At the r2SCAN+rVV10 level, Hf2ZrPd3Zn6 [Imm2, #44] shows a V/N of 15.7 Å³/atom.
At the PET-MAD-S 1.6+D3(BJ) (machine-learned potential) level, InAl4Sb4P [Cm] shows a formation enthalpy of -0.27 eV atom⁻¹.
According to PET-OMat-S (machine-learned potential), ZrMoN [P4/nmm, #129] has a C44 of 103.6 GPa, a νH of 0.271, a polycrystalline longitudinal sound velocity of 6.944 km/s, a transverse wave speed cT in a polycrystalline solid of 3.893 km/s and a Debye characteristic temperature from elastic data of 541.0 K.
According to LDA, Ag3InSnBi [R3, #146] (remark: doubtful) has an electronic density of states near the Fermi level (within about 0.2 eV) of 0.311 states/eV per atom.
At the r2SCAN level, AlB2-type HfB2 [P6/mmm, #191] (ε_[1-100] = +2%, uniaxial) shows a lowest zone-center optical phonon frequency (negative if imaginary) of 432.3 cm-1.
At the PBEsol level, theta-TaN (+0.75% (10-10) biaxial strain) shows a V/N of 10.7 Å³/atom. When unstrained TaN (P-6m2) is measured, the volume is 10.78 Å³/atom (diffraction).
According to HSE06, CsBrCl2 [R-3m, #166] has a theoretical band gap of 3.89 eV.
At the PET-MAD-S 1.6 (machine-learned potential) level, Na2NiZnO4 [P2/m] shows a bulk modulus of 125 GPa.